{"formula": "scheelite-type BaMoO4", "sg": "I41/a", "xc": "DFT (PBEsol)", "formation energy [eV/atom]": -2.64, "lab value": "formation enthalpy -372.4 kcal/mol (298 K)"}
{"formula": "orthorhombic Cu₂HgSnSe₂Te₂", "sg": "Fmm2", "case": "under uniaxial strain of -1% in the [010] direction", "xc": "DFT (r2SCAN)", "remark": "without LO-TO splitting", "highest Γ-point phonon frequency [cm-1]": 210}
{"formula": "KNaLi2S2", "sg": "P4mm", "xc": "hybrid DFT (HSE06)", "calculated min. direct gap [eV]": 3.704}
{"formula": "tetragonal ordered Hg₀.₂Zn₀.₈S", "sg": "I4̄", "xc": "hybrid DFT (HSE06)", "calculated min. direct gap [eV]": 2.575}
{"formula": "monoclinic Ga₃SnCN₃", "sg": "Pm", "xc": "DFT (r2SCAN)", "remark": "doubtful", "total (electronic + ionic) dielectric constant": 11.4}
{"formula": "trigonal TiSb₂Rh₉", "sg": "P3̄m1", "xc": "DFT (PBEsol)", "mean density of states in a window of roughly ±0.4 eV centred on EF [states/eV per atom]": 0.752, "Hill shear modulus [GPa]": 115.6, "E_Hill [GPa]": 299.2, "second-order elastic constant C11 [GPa]": 419.8, "second-order elastic constant C12 [GPa]": 166.7, "second-order elastic constant C13 [GPa]": 142.8}
{"formula": "NbMn4Al", "sg": "F-43m", "xc": "hybrid DFT (HSE06)", "volume [Å3/atom]": 17.2}
{"formula": "Yb2AgPtSb2", "sg": "P-4m2", "xc": "DFT (r2SCAN)", "Γ-point frequency of the computational cell's topmost phonon branch [cm-1]": 154.2}
{"formula": "tetragonal TiNb₂Pt", "sg": "P4₂/mmc", "xc": "DFT (PBEsol)", "remark": "without LO-TO splitting", "highest Γ-point phonon frequency [cm-1]": 338}
{"formula": "tetragonal NaLiAg₂HfS₄", "sg": "P4̄2m", "case": "(001) plane strained biaxially by -2%", "xc": "DFT (PBEsol)", "E_strained − E_unstrained [meV/atom]": 5.007, "⟨σ∥⟩ (tension positive) [GPa]": -1.714}
{"formula": "Ca3Al2Te6", "sg": "R3", "case": "-2% biaxial strain in the (0001) plane", "xc": "vdW-DF3-opt2", "calculated min. direct gap [eV]": 1.242}
{"formula": "tetragonal CuCd₂GaTe₄", "sg": "I4̄", "xc": "DFT (PBEsol)", "second-order elastic constant C13 [GPa]": 39.97, "second-order elastic constant C33 [GPa]": 62.15, "second-order elastic constant C44 [GPa]": 26.20, "Poisson's ratio (Voigt–Reuss–Hill average)": 0.324, "aggregate compressional wave velocity VP [km s⁻¹]": 3.510, "aggregate shear-wave velocity VS [km s⁻¹]": 1.790}
{"formula": "tetragonal CaMgBi", "sg": "I4/mmm", "xc": "DFT (PBEsol)", "calculated band gap [eV]": 0.00}
{"formula": "monoclinic TlAsF₄", "sg": "C2", "xc": "SevenNet-l3i5 (machine-learned potential)", "bulk modulus K [GPa]": 9}
{"formula": "rhombohedral Y₂Rh₃Ge", "sg": "R3̄m", "xc": "optB88-vdW", "formation energy [eV/atom]": -0.90}
{"formula": "Al2BiAsTe4", "sg": "P2/m", "xc": "DFT (r2SCAN)", "a [Å]": 7.225, "lattice parameter b [Å]": 4.173, "unit-cell parameter c [Å]": 7.758, "crystallographic density Dx [g/cm^3]": 6.443, "mean distance to the closest neighbouring atom [Å]": 2.898, "conventional unit-cell parameter β [°]": 110.8}
{"formula": "β-mercury sulfide", "xc": "DFT-LDA", "volume [Å3/atom]": 24.7, "lab value": "volume 25.05 Å³/atom (diffraction)"}
{"formula": "rhombohedral Lu₂GaTe", "sg": "R3̄m", "xc": "PET-MAD-S 1.6 (machine-learned potential)", "remark": "without LO-TO splitting", "highest Γ-point phonon frequency [cm-1]": 168}
{"formula": "rhombohedral NaScTe₂", "sg": "R3̄m", "xc": "OFR2", "volume [Å3/atom]": 28.0}
{"formula": "cubic AgSn₂", "sg": "Fm3̄m", "case": "(111) plane strained biaxially by -1.6%", "xc": "DFT (PBEsol)", "volume [Å3/atom]": 24.9}
{"formula": "rhombohedral Bi", "sg": "R-3m", "case": "+1.6% biaxial strain in the (11-20) plane, other dimensions held", "xc": "DFT (PBEsol)", "mean density of states in a window of roughly ±0.2 eV centred on EF [states/eV per atom]": 0.109, "E_strained − E_unstrained [meV/atom]": 4.565, "⟨σ∥⟩ (tension positive) [GPa]": 1.270}
{"formula": "rhombohedral ZnB₂GeO₆", "sg": "R3̄", "xc": "hybrid DFT (HSE06)", "calculated band gap [eV]": 6.07}
{"formula": "orthorhombic Ag₂SnSSe₂", "sg": "Cmc2₁", "xc": "r²SCAN0", "calculated band gap [eV]": 1.73}
{"formula": "trigonal SrMg₂AsSb", "sg": "P3m1", "xc": "PBEsol+D3", "formation energy [eV/atom]": -0.86}
{"formula": "tetragonal NaAgZnSnS₄", "sg": "I4̄", "xc": "r²SCAN+D3(BJ)+SOC", "remark": "doubtful", "reciprocal of the direction-averaged inverse hole effective mass [m₀]": 0.619}
{"formula": "NiRhAl2", "sg": "R3m", "xc": "DFT (r2SCAN)", "remark": "without LO-TO splitting", "highest Γ-point phonon frequency [cm-1]": 389}
{"formula": "tetragonal MgY₂Cu", "sg": "P4mm", "xc": "DFT (r2SCAN)", "mean density of states in a window of roughly ±0.2 eV centred on EF [states/eV per atom]": 1.235, "average band velocity magnitude at EF [10⁵ m/s]": 3.185, "intraband plasma frequency ωp (isotropic average) [eV]": 4.277, "in-plane Drude plasma frequency [eV]": 4.206, "Drude ħω_p (c-axis component) [eV]": 4.417, "direction-averaged resistivity scaling figure of merit (ρ0λ) [10⁻¹⁶ Ω m²]": 10.26}
{"formula": "MgInGa4S8", "sg": "F-43m", "xc": "DFT (r2SCAN)", "crystallographic density Dx [g/cm^3]": 3.990, "mean distance to the closest neighbouring atom [Å]": 2.453, "a [Å]": 10.39, "mean bond length between the S site and its 4 nearest neighbours [Å]": 2.480}
{"formula": "orthorhombic BSeCl", "sg": "Amm2", "case": "under uniaxial strain of +2% in the [010] direction", "xc": "HISS", "calculated min. direct gap [eV]": 3.379}
{"formula": "CdZn3Se3Te", "sg": "Cm", "case": "-3% uniaxial strain along [001]", "xc": "MACE-MPA-0 (machine-learned potential)", "E_strained − E_unstrained [meV/atom]": 3.651, "uniaxial stress (tension positive) [GPa]": -1.429}
{"formula": "hexagonal Ta₅NbN₆", "sg": "P6̄", "xc": "DFT (r2SCAN)", "a [Å]": 5.205, "unit-cell parameter c [Å]": 5.821, "crystallographic density Dx [g/cm^3]": 13.15, "mean distance to the closest neighbouring atom [Å]": 2.080}
{"formula": "monoclinic Ba₂Sc₂O₅", "sg": "C2/m", "xc": "MACE-MPA-0 (machine-learned potential)", "Hill shear modulus [GPa]": 40.21, "E_Hill [GPa]": 102.4, "Poisson's ratio (Voigt–Reuss–Hill average)": 0.273, "aggregate compressional wave velocity VP [km s⁻¹]": 5.190, "aggregate shear-wave velocity VS [km s⁻¹]": 2.901, "elastic Debye temperature θD [K]": 372.7}